ScTlS<sub>2</sub> (R-3m, no. 166) / HISS / computed E<sub>gap</sub> 1.4 eV; vs experiment: ScTlS2 (P63/mmc): band gap 1.51 eV (optical)